crystal & space group & case & experiment & method & mean atomic volume [Å^3/atom] \\
\hline
Li2TeBr6 & R-3 & - & - & rVV10 & 27.6 \\
Sb2SSe2 & C2/m & - & - & vdW-DF2 & 29.7 \\
CoBiSe & Pmn21 & - & - & HSEsol & 19.0 \\
GeSiC & Imm2 & uniaxially strained by -3% along [100] & - & vdW-DF3-opt2 & 14.2 \\
NaLiSrSiO4 & I-4 & - & - & HSE & 12.0 \\
HfTi2Te3H6 & Cm & - & - & r²SCAN & 12.8 \\
Pb3Sn2S3Se2 & R3m & P = 2 GPa & - & GGA-PBEsol & 25.1 \\
Zr4CO3 & P2/m & - & - & GGA-PBEsol & 12.0 \\
chalcopyrite CuInTe2 & - & - & volume 29.33 Å³/atom (diffraction) & BEEF-vdW & 32.2 \\
Sr2AlNbO6 & Fm-3m & - & - & DFT-LDA & 11.3 \\
ZnGeTe2 & R3m & - & - & rev-vdW-DF2 & 29.0 \\
Na2BeGeSe3S & P1 & (001)-plane biaxial strain: +1.5% & - & r²SCAN & 23.8 \\